r²SCAN gives VWO₅ [I4mm, No. 107] a mean density of states in a window of roughly ±0.2 eV centred on EF of 0.315 states/eV per atom.

LDA gives MoN [C2/m, No. 12] (remark: doubtful: the average over energy may be far from the value at the Fermi level itself, and can even change the other way) a mean density of states in a window of roughly ±0.2 eV centred on EF of 0.474 states/eV per atom.

SCAN gives TaSiCSn [Pmm2, No. 25] (at p = 10 GPa) a mean density of states in a window of roughly ±0.2 eV centred on EF of 0.479 states/eV per atom and an avg. Fermi velocity vF of 4.324 10⁵ m/s.

PBE predicts that Sr₂TiNbO₆ [P4/mmm, No. 123] (-1.6% biaxial strain parallel to (110)) has a mean density of states in a window of roughly ±0.2 eV centred on EF of 0.204 states/eV per atom.

LDA+U predicts that CeCdCuO₄ [I4mm, No. 107] has a mean density of states in a window of roughly ±0.2 eV centred on EF of 0.151 states/eV per atom.

PBEsol predicts that TiNb₂N₃ [P-3m1, No. 164] (at the lattice parameters of ZrNb₂N₃) has a mean density of states in a window of roughly ±0.2 eV centred on EF of 0.493 states/eV per atom.

revTPSS gives TiMoN₂ [P-3m1, No. 164] a mean density of states in a window of roughly ±0.2 eV centred on EF of 0.273 states/eV per atom and an avg. Fermi velocity vF of 3.628 10⁵ m/s.

LAK gives TaNbN [P4/nmm, No. 129] a mean density of states in a window of roughly ±0.2 eV centred on EF of 0.514 states/eV per atom.

LDA (VWN) predicts that ordered Zr₀.₅Ti₀.₅Si [Cmmm, No. 65] has a mean density of states in a window of roughly ±0.2 eV centred on EF of 0.568 states/eV per atom.

LDA predicts that Ag2CuSn [P3m1] has a mean density of states in a window of roughly ±0.2 eV centred on EF of 0.354 states/eV per atom.

RPBE gives MoAs [I41md] a mean density of states in a window of roughly ±0.2 eV centred on EF of 0.699 states/eV per atom and an avg. Fermi velocity vF of 3.424 10⁵ m/s.

revPBE predicts that VMoSe₅ [I4mm, No. 107] has a mean density of states in a window of roughly ±0.2 eV centred on EF of 0.711 states/eV per atom.

vdW-DF-cx predicts that HfNbTi₂Si₄ [Pmmm, No. 47] (at p = 2.5 GPa) has a mean density of states in a window of roughly ±0.2 eV centred on EF of 0.558 states/eV per atom.

optB86b-vdW predicts that Ni [Im-3m] has a mean density of states in a window of roughly ±0.2 eV centred on EF of 1.638 states/eV per atom, an avg. Fermi velocity vF of 2.708 10⁵ m/s, a spin polarization ratio near the Fermi energy of -61.97 % and a maximum local spin moment of 0.552 Bohr magnetons. In the lab, Ni (Fm-3m) shows an ordered moment of 0.6 μB (for Ni, reduced to saturation at 0 K).

PBE predicts that MgW [Cmmm, No. 65] has a mean density of states in a window of roughly ±0.2 eV centred on EF of 0.537 states/eV per atom.

LDA gives an ultrathin sheet of SnSeTe a mean density of states in a window of roughly ±0.2 eV centred on EF of 0.624 states/eV per atom.

revPBE predicts that V [Im-3m, No. 229] has a mean density of states in a window of roughly ±0.2 eV centred on EF of 1.818 states/eV per atom, an avg. Fermi velocity vF of 3.818 10⁵ m/s, an elastic stiffness coefficient c11 of 250.4 GPa and an elastic stiffness coefficient c12 of 135.9 GPa. Measurements on it find a C11 of 228 GPa (single crystal, 300 K) and a C12 of 119 GPa (bcc).

PBE predicts that Rb₃Bi₂ [C2/c, No. 15] has a mean density of states in a window of roughly ±0.2 eV centred on EF of 1.002 states/eV per atom.

PBE predicts that FeSi [P213] (on the lattice of RuSi) has a mean density of states in a window of roughly ±0.2 eV centred on EF of 0.903 states/eV per atom, a spin polarization ratio near the Fermi energy of -75.86 % and a maximum local spin moment of 1.198 Bohr magnetons.

PBEsol predicts that MnPtTe₂ [P-3m1, No. 164] has a mean density of states in a window of roughly ±0.2 eV centred on EF of 0.606 states/eV per atom, an avg. Fermi velocity vF of 5.538 10⁵ m/s, a spin polarization ratio near the Fermi energy of -11.68 % and a maximum local spin moment of 3.784 Bohr magnetons.

PBEsol gives FeCo₃ [P4/mmm, No. 123] a mean density of states in a window of roughly ±0.2 eV centred on EF of 1.080 states/eV per atom, an avg. Fermi velocity vF of 3.173 10⁵ m/s, a spin polarization ratio near the Fermi energy of -59.10 %, a maximum local spin moment of 2.410 Bohr magnetons and a total energy with respect to the Cmmm structure of 4.25 meV per atom.

TPSS gives HfZrWC [P-6m2] a mean density of states in a window of roughly ±0.2 eV centred on EF of 0.888 states/eV per atom.

PBEsol gives HfTiN2 [P4/mmm] (at 10 GPa) a mean density of states in a window of roughly ±0.2 eV centred on EF of 0.374 states/eV per atom and an avg. Fermi velocity vF of 7.962 10⁵ m/s.

PBE gives TiPt2NiSi4 [Pm] a mean density of states in a window of roughly ±0.2 eV centred on EF of 0.584 states/eV per atom.

PBEsol predicts that CsCl-type AuCd (+2.4% biaxial strain parallel to (001)) has a mean density of states in a window of roughly ±0.2 eV centred on EF of 0.245 states/eV per atom and an avg. Fermi velocity vF of 14.96 10⁵ m/s.

PBE predicts that Si2GeSn [R3m] (+3% biaxial strain in the (10-10) plane, other dimensions held) has a mean density of states in a window of roughly ±0.2 eV centred on EF of 0.065 states/eV per atom, an energy difference ΔE with respect to the unstrained lattice of 19.56 meV per atom and a mean in-plane stress σ∥ (positive = tensile) of 3.996 GPa.

LDA predicts that Co₃NiAl₄ [R3, No. 146] (under uniaxial strain of -0.5% in the [11-20] direction) has a mean density of states in a window of roughly ±0.2 eV centred on EF of 0.777 states/eV per atom.

WC gives rock-salt NbC [Fm-3m] a mean density of states in a window of roughly ±0.2 eV centred on EF of 0.361 states/eV per atom and an avg. Fermi velocity vF of 8.191 10⁵ m/s.

PBE gives Hf₂ZrNb₂N₅ [Immm, No. 71] ((001)-plane biaxial strain: +2.25%, cell clamped out of plane) (remark: doubtful: the k-mesh, or the interpolation on it, may be too coarse) a mean density of states in a window of roughly ±0.2 eV centred on EF of 0.475 states/eV per atom.

rSCAN predicts that ordered InP₀.₅Sb₀.₅ [R3m, No. 160] (at p = 8 GPa) (remark: doubtful) has a mean density of states in a window of roughly ±0.2 eV centred on EF of 0.017 states/eV per atom.

vdW-DF-cx predicts that SnNbMoSe₆ [P3m1, No. 156] has a mean density of states in a window of roughly ±0.2 eV centred on EF of 0.444 states/eV per atom.

r²SCAN predicts that B1 YSb has a mean density of states in a window of roughly ±0.2 eV centred on EF of 0.110 states/eV per atom, an arithmetic mean of the Voigt and Reuss shear moduli of 39.80 GPa, a Young's modulus (Voigt–Reuss–Hill average) of 98.79 GPa, an elastic stiffness coefficient c11 of 151.4 GPa, an elastic stiffness coefficient c12 of 19.68 GPa and an elastic stiffness coefficient c44 of 28.05 GPa.